Nb2Re2S5Te3 (P3m1), +2% biaxial strain in the (0001) plane
functional: BEEF-vdW
mean density of states in a window of roughly ±0.4 eV centred on E_F: 0.795 states/eV per atom
energy relative to the unstrained structure: 5.693 meV atom⁻¹
average in-plane normal stress (+ tensile, − compressive): 2.000 GPa

Ag2HgGeSe4 (Pmn21)
functional: DFT-r2SCAN
unit-cell parameter a: 8.243 Å
cell length b: 7.372 Å
length of lattice vector c: 6.993 Å
volumetric mass density: 6.290 g/cm^3
mean nearest-neighbour distance: 2.472 Å
minimum first-shell distance around Hg: 2.649 Å

CaSnTeO₆ (P312), uniaxial strain ε = +2% along [11̄00]
functional: SG4
hole eff. mass (directional harmonic avg.): 3.518 m_e
energy relative to the unstrained structure: 2.695 meV atom⁻¹
applied uniaxial stress (σ > 0 for tension): 3.338 GPa

N₂O (Pnma), under +1.12% shear between [001] and [100]
functional: HSE06+D3
computed band gap: 7.6 eV

Cu₂ScAlSe₄ (I4̄2m)
functional: N12
heat of formation: -0.7 eV/atom

KCuF₆ (R3̄)
functional: DFT-r2SCAN
remark: doubtful: two programs disagree under PBEsol
isotropic Poisson ratio (VRH): 0.311

C₂₀H₂₈S₄ (P1̄)
functional: r²SCAN+D3(BJ)
remark: doubtful: the cell isn't fully relaxed
hole eff. mass (directional harmonic avg.): 1.669 m_e

YLuAl₂O₆ (P3̄m1), using the YLuSc₂O₆ cell parameters
functional: CAM-B3LYP
computed band gap: 7.6 eV

Ti2Ta2SSe7 (P3m1)
functional: rev-vdW-DF2
volume per atom: 21 A^3/atom

MnGa₂S₄ (P3̄m1)
functional: rVV10+SOC
remark: not the ground state
computed band gap: 0.0 eV
experiment: MnGa2S4 (I-4): band gap = 3.47 eV (single crystal, in the basal plane, spectroscopic ellipsometry)

Ni₂Fe (P2/m), under +5.4% shear between [010] and [001]
functional: DFT-PBEsol
magnetization M: 1.3 μB per atom
experiment: unstrained Ni2Fe (alloy, Fm-3m): saturation moment per atom = 1.444 μB (2 K, SQUID)

MgAg₂SiTeSe₃ (Cm), Cm ordering, 50% unlike pairs
functional: vdW-DF-C09
computed band gap: 0.0 eV

Ca4PtAg (C2/c), +0.8% biaxial strain in the (001) plane
functional: DFT-r2SCAN
mean density of states in a window of roughly ±0.4 eV centred on E_F: 0.602 states/eV per atom
energy relative to the unstrained structure: 0.606 meV atom⁻¹
average in-plane normal stress (+ tensile, − compressive): 0.456 GPa

C18H4Cl4As4S4 (P-1), +3% uniaxial strain along [001], other dimensions held
functional: r²SCAN+D4
energy relative to the unstrained structure: 2.355 meV atom⁻¹
applied uniaxial stress (σ > 0 for tension): 1.478 GPa

CdGeTeO₆ (P3̄1m)
functional: DFT-r2SCAN
volume per atom: 13 A^3/atom

Zr₂Rh₄NiPd (Cmmm)
functional: DFT-PBEsol
volumetric mass density: 10.74 g/cm^3
mean nearest-neighbour distance: 2.704 Å
unit-cell parameter a: 7.625 Å
cell length b: 7.868 Å
length of lattice vector c: 3.913 Å
⟨d⟩ from the Zr site to its 12 NNs: 2.748 Å

Hg2GeS4 (I-42m)
functional: DFT-HSE06
heat of formation: -0.3 eV/atom

Zr3AlO (Cmcm), +1% biaxial strain in the (001) plane
functional: DFT-PBEsol
volume per atom: 17 A^3/atom

NiPtSi₄ (P2₁2₁2)
functional: DFT-HSE06
heat of formation: -0.3 eV/atom

MgAlInSiO6 (R3)
functional: DFT-HSE06
volumetric mass density: 5.031 g/cm^3
mean nearest-neighbour distance: 1.857 Å
unit-cell parameter a: 4.911 Å
length of lattice vector c: 13.76 Å
⟨d⟩ from the Si site to its 6 NNs: 1.804 Å

NaTaF₆ (Fm3̄m), +3% biaxial strain in (111), no Poisson relaxation
functional: HSE06+BSE
binding energy of the first direct exciton: 4.720 eV
lowest bright exciton energy: 5.168 eV
BSE refractive index at 589 nm: 1.434

SrY₂S₃ (Immm)
functional: PET-OMat-S (machine-learned potential)
volume per atom: 23 A^3/atom

InGaSSe (Pmn21), +2% biaxial strain in the (001) plane, other dimensions held
functional: DFT-r2SCAN
remark: doubtful
hole eff. mass (directional harmonic avg.): 0.735 m_e

TiPtPb (F4̄3m)
functional: DFT-r2SCAN
compression modulus: 136 GPa